First-principles data

## Ag3PS4 [Pmn21]
HSE06 results
calculated minimum direct energy gap: 2.208 eV
experiment: band gap 2.43 eV (powder, diffuse reflectance)

## wurtzite zinc sulphide [P6₃mc], +0.75% shear, axes [0001] and [1-100]
SG4 results
remark: without LO-TO splitting
maximum zone-center phonon frequency (no LO-TO splitting): 336 cm^-1
experiment: unstrained ZnS (F-43m): highest zone-centre phonon 278 cm⁻¹ (at 16 K, by Raman scattering)

## AlCu₂Mn Heusler alloy [Fm-3m]
r2SCAN results
calculated E_g: 0.00 eV
experiment: band gap 0 eV (Heusler, metallic, no gap)

## Al₂ScN₃ [I-4m2], uniaxially strained by +2% along [001]
r2SCAN results
mean atomic volume: 11.8 Å3/atom